Computed values

* orthorhombic ordered AlP$_{0.4}$Sb$_{0.6}$ (space group Imm2, orthorhombic): DFT (LDA) (remark: doubtful: it includes the strain energy of another functional's geometry) ΔH$_{f}$ -0.29 eV per atom
* monoclinic ScWMo$_{4}$ (space group C2/m, monoclinic): PET-MAD-S 1.6 (machine-learned potential) ΔH$_{f}$ -0.01 eV per atom
* tetragonal CrFe$_{5}$Zn$_{2}$ (space group I4/mmm, tetragonal): DFT-PBEsol (remark: doubtful) ΔH$_{f}$ 0.02 eV per atom
* orthorhombic MgSc$_{2}$SnN$_{4}$ (space group Pmm2, orthorhombic): DFT-HSE06 ΔH$_{f}$ -1.09 eV per atom
* cubic lithium phosphate (space group P$\bar{4}$3m, cubic): DFT-PBEsol ΔH$_{f}$ -2.44 eV per atom; vs expt.: Li3PO4 (Pmn21): formation enthalpy = -2096 kJ/mol (powder, 298.15 K, evaluated thermochemical data)
* monoclinic Al$_{4}$NP$_{2}$Sb (space group Pm, monoclinic): optPBE-vdW (remark: doubtful: it includes the strain energy of another functional's geometry) ΔH$_{f}$ -0.48 eV per atom
* rhombohedral Pb$_{2}$MgSnTe$_{4}$ (space group R3m, rhombohedral): AM05 (remark: doubtful: it includes the strain energy of another functional's geometry) ΔH$_{f}$ -0.46 eV per atom
* trigonal In$_{2}$Ga$_{2}$SSe$_{5}$ (space group P$\bar{3}$m1, trigonal): PBEsol+D3 (remark: doubtful: it includes the strain energy of another functional's geometry) ΔH$_{f}$ -0.48 eV per atom
* orthorhombic WAu$_{3}$ (space group Pmmn, orthorhombic): DFT-HSE06 ΔH$_{f}$ 0.63 eV per atom
* monoclinic ZrScCu$_{2}$Si$_{2}$ (space group P2$_{1}$/m, monoclinic): DFT-PBEsol ΔH$_{f}$ -0.72 eV per atom
* orthorhombic Co$_{2}$Au$_{6}$Ni (space group Fmmm, orthorhombic): DFT-PBEsol ΔH$_{f}$ 0.14 eV per atom
* trigonal HfZrSe$_{2}$Te$_{2}$ (space group P$\bar{3}$m1, trigonal): DFT (LDA) (remark: doubtful: it includes the strain energy of another functional's geometry) ΔH$_{f}$ -1.11 eV per atom
* orthorhombic ordered Hf$_{0.5}$Zr$_{0.5}$S (space group Pmma, orthorhombic): SevenNet-l3i5 (machine-learned potential) ΔH$_{f}$ -1.47 eV per atom
* Ag8In3Au (space group R3m): DFT (LDA) (remark: doubtful: it includes the strain energy of another functional's geometry) ΔH$_{f}$ 0.09 eV per atom
* La2Pt3Hg3 (space group Amm2): DFT (LDA) (remark: doubtful: it includes the strain energy of another functional's geometry) ΔH$_{f}$ -0.63 eV per atom
* rhombohedral SbBS (space group R$\bar{3}$m, rhombohedral): rVV10 ΔH$_{f}$ 0.42 eV per atom